Calculated properties

Within DFT (PBEsol), monoclinic GeSiO₂S₂ (C2) (+0.75% [010]/[100] shear strain) is found to have a strain energy of 0.107 meV atom⁻¹ and a τ_shear of 0.244 GPa.
Hf2ZrCN (R3m) was studied in DFT (PBEsol), where its ΔE_f equals -1.18 eV per atom.
Fe3CoNi8 (P2/m) (-1.5% biaxial strain in the (010) plane) was studied in DFT (LDA), where its lattice parameter a equals 4.807 Å, its unit-cell parameter b equals 3.493 Å, its unit cell dimension c equals 7.577 Å, its volumetric mass density equals 9.547 g/cm^3, its mean nearest-neighbour distance equals 2.398 Å and its d_min(Ni–first shell) equals 2.391 Å.
orthorhombic Ir₂NiAgAl₄ (Cmmm) was studied in DFT (PBEsol), where its ΔE_f equals -0.63 eV per atom.
Within LDA (VWN), L12 MnPt₃ (Pm-3m) is found to have a magnetization M of 1.04 μB per atom. Experimentally, MnPt3 (Pm-3m) has a saturation moment per atom of 1.01 μB.
tetragonal Cs₂Cu₂TiSe₄ (P4₂/mcm) (under 2 GPa) was studied in CHGNet 0.3.0 (machine-learned potential), where its cell volume per atom equals 26.3 Å³/atom. Experiment gives Cs2Cu2TiSe4 (P42/mcm) at ambient pressure a volume of 27.08 Å³/atom (153 K, diffraction).
tetragonal SnGe₂Se₃ (P4/mmm) was studied in MACE-MPA-0 (machine-learned potential), where its cell volume per atom equals 24.3 Å³/atom.
trigonal TaNbC (P3m1) (ordered P3m1 structure with 30% unlike-atom pairs) was studied in DFT (PBE), where its ΔE_f equals -0.61 eV per atom.
Within DFT (PBEsol), Hf5SiN8 (R-3m) (at 10 GPa) is found to have a calculated E_g of 0.86 eV.
Mn5Sn3Ge4 (I4mm) was studied in DFT (PBE), where its cell volume per atom equals 17.2 Å³/atom.
Within DFT (PBEsol), cubic Mg₂TlZn (F-43m) (cell parameters taken from Mg₂TlAl) is found to have a N(E) within ~0.2 eV of E_F of 0.463 states/eV per atom and an average Fermi velocity of 11.97 10⁵ m/s.
rhombohedral Cu₂InAlO₄ (R-3m) (+3% strain along the [0001] axis, no transverse cell relaxation) was studied in MACE-MPA-0 (machine-learned potential), where its strain energy equals 12.09 meV atom⁻¹ and its uniaxial stress (tension positive) equals 10.16 GPa.
Within rigid-ion Morse (force field), rhombohedral MgZnO₂ (R-3m) is found to have a cell volume per atom of 9.3 Å³/atom.
dhcp aluminium (P6₃/mmc) was studied in DFT (PBEsol), where its cell volume per atom equals 16.2 Å³/atom. When Al (Fm-3m) is measured, the volume is 16.60 Å³/atom (diffraction).
CrNbO4 (Imm2) was studied in DFT (PBE), where its ΔE_f equals -2.29 eV per atom.
Within MACE-MPA-0 (machine-learned potential), TiNbO4 (Pca21) (-3.6% biaxial strain in the (100) plane) is found to have a cell volume per atom of 11.6 Å³/atom.